SrSnF$_6$ (strontium tin fluoride) (#225)
functional: TASK
remark: doubtful
harmonic average of the effective mass of holes over crystal directions: 7.394 m_0

A15 Cr3Pt (Pm-3n), at 3 GPa
functional: MS-B86bl
volume per atom: 12 Å^3/atom
lab value: Cr3Pt (Pm-3n) at ambient pressure: volume = 13.03 Å³/atom (diffraction)

Rb$_3$Bi$_3$Te$_2$SSe$_3$ (#8)
functional: PBEsol+D3
electron effective mass m*: 0.17 m_0

Ga$_3$AlSbN$_3$ (#6)
functional: MACE-MPA-0 (machine-learned potential)
bulk modulus B: 56 GPa

YAuF6 (R-3)
functional: SevenNet-l3i5 (machine-learned potential)
remark: doubtful: it relaxed to a cell whose proportions differ from the given one's by over 8%
lowest zone-center optical phonon frequency (negative if imaginary): -163.3 1/cm

Cs$_4$Mg$_2$Zn$_2$As$_3$P (#42)
functional: DFT-PBEsol
lowest zone-center optical phonon frequency (negative if imaginary): 54.97 1/cm

ScAlO$_3$ (scandium aluminum oxide) (#155)
functional: PET-OMAD-S (machine-learned potential)
volume per atom: 10 Å^3/atom
lab value: ScAlO3 (Pnma): volume = 9.30 Å³/atom (283 K, diffraction)

RuGe$_2$ (ruthenium germanide) (#12)
functional: LDA (VWN)
density of states N(E) averaged over approximately E$_F$ ± 0.2 eV: 0.241 states/eV per atom

DyCoSi$_3$ (dysprosium cobalt silicide) (#107), at the lattice parameters of DyIrSi$_3$
functional: HSE12s
calculated band gap: 0.0 eV

Zr$_2$TaNbO$_8$F$_2$ (#3), +0.75% isotropic strain within the (001) plane
functional: PET-OMAD-S (machine-learned potential)
energy relative to the unstrained structure: 1.428 meV/atom
average in-plane stress (tensile positive): 2.261 GPa

intermetallic AlLaCu (#129)
functional: DFT-HSE06
volume per atom: 22 Å^3/atom

Cs$_2$Hg$_2$Br$_2$I$_3$Cl (#6)
functional: PBEsol+D3
remark: doubtful
harmonic average of the effective mass of holes over crystal directions: 2.114 m_0

In$_2$Al$_2$PSb$_3$ (#115)
functional: GAM
volume per atom: 31 Å^3/atom

Na$_2$TlInCl$_4$ (sodium thallium indium chloride) (#10), at the lattice parameters of Na$_2$TlInBr$_4$
functional: DFT-PBEsol
remark: without LO-TO splitting
highest-frequency Γ mode without LO–TO splitting: 140 1/cm

CsMgAuSe$_2$ (cesium magnesium gold selenide) (#13)
functional: DFT-PBEsol
remark: doubtful: it relaxed to a cell whose proportions differ from the given one's by over 8%
harmonic average of the effective mass of holes over crystal directions: 0.464 m_0
G$_{Hill}$: 9.91 GPa
E$_{Hill}$: 25.82 GPa
ν (Hill average): 0.303
longitudinal sound velocity v$_l$ (polycrystalline): 2.436 km/s

ordered YSi$_{0.5}$Ge$_{1.5}$ (#20)
functional: DFT-PBEsol
density of states N(E) averaged over approximately E$_F$ ± 0.4 eV: 0.361 states/eV per atom
highest phonon frequency at q = 0 for the cell used in the calculation: 341.2 1/cm
ΔH$_{mix}$ relative to YSi$_2$ (I41/amd) and YGe$_2$ (I41/amd): 14.40 meV/atom

intermetallic Hf$_4$Al (#87)
functional: HISS
lowest zone-center optical phonon frequency (negative if imaginary): 66.46 1/cm

intermetallic ZrTa$_2$W (#123)
functional: EAM (force field)
G$_{Hill}$: 69.57 GPa
E$_{Hill}$: 186.0 GPa
elastic stiffness c11: 251.1 GPa
elastic stiffness c12: 165.4 GPa
elastic stiffness c13: 160.3 GPa
elastic stiffness c33: 239.8 GPa

Ta4Pt (Fmmm)
functional: MS-PBEl
volume per atom: 17 Å^3/atom

CsNa2TlCl4 (P2/m)
functional: DFT-PBEsol
harmonic average of the effective mass of holes over crystal directions: 1.354 m_0
G$_{Hill}$: 9.59 GPa
E$_{Hill}$: 24.93 GPa
ν (Hill average): 0.299
longitudinal sound velocity v$_l$ (polycrystalline): 2.958 km/s

intermetallic LaMgAg$_2$In$_2$ (#164)
functional: r2SCAN+SOC
calculated band gap: 0.0 eV

CsKAgSb (cesium potassium silver antimonide) (#11), under biaxial strain of -3.6% in the (001) plane, other dimensions fixed
functional: DFT-HSE06
average nearest-neighbour interatomic distance: 3.166 Å
shortest Cs–neighbor distance in the first coordination shell: 3.730 Å
distance from cesium to the furthest atom in its first coordination sphere: 4.118 Å

GeBiTe$_2$Se (#5), -0.5% isotropic strain within the (001) plane
functional: HSE06+D3(BJ)
calculated direct band gap: 0.488 eV
energy relative to the unstrained structure: 0.371 meV/atom
average in-plane stress (tensile positive): -0.398 GPa

InAl$_4$P$_2$Sb$_3$ (#160), at the lattice parameters of InAl$_4$P$_2$As$_3$
functional: DFT (LDA)
calculated band gap: 0.0 eV

intermetallic AuPt$_2$ (#164)
functional: DFT-r2SCAN
Debye temperature from elastic wave velocities: 198.7 K

ZrInAl2 (I-4m2)
functional: DFT-PBEsol
remark: without LO-TO splitting
highest-frequency Γ mode without LO–TO splitting: 310 1/cm

Cs4OBrI (I4mm, No. 107)
functional: DFT-r2SCAN
lowest zone-center optical phonon frequency (negative if imaginary): 19.27 1/cm

YNb$_2$Ge$_2$ (yttrium niobium germanide) (#139), at the lattice parameters of YV$_2$Ge$_2$
functional: DFT-r2SCAN
density of states N(E) averaged over approximately E$_F$ ± 0.2 eV: 0.272 states/eV per atom
direction-averaged ω$_p$: 4.565 eV
basal-plane Drude plasma energy ħω_p: 5.101 eV
bulk resistivity × MFP, directional mean: 17.80 10⁻¹⁶ Ω m²
product of resistivity and electron mean free path in the ab plane: 15.05 10⁻¹⁶ Ω m²
ρ$_0$ × λ (∥ c): 28.06 10⁻¹⁶ Ω m²

ε-Au$_3$In, under biaxial strain of +1.5% in the (001) plane, other dimensions fixed
functional: DFT-HSE06
calculated band gap: 0.0 eV

intermetallic TiMoRu$_3$Co$_3$ (#115)
functional: BLYP
volume per atom: 14 Å^3/atom

intermetallic Hf$_8$Pd (#139), under an applied pressure of 3 GPa
functional: BLYP
density of states N(E) averaged over approximately E$_F$ ± 0.2 eV: 1.408 states/eV per atom

Sr3CaS2O2 (Cmmm)
functional: DFT-r2SCAN
volume per atom: 22 Å^3/atom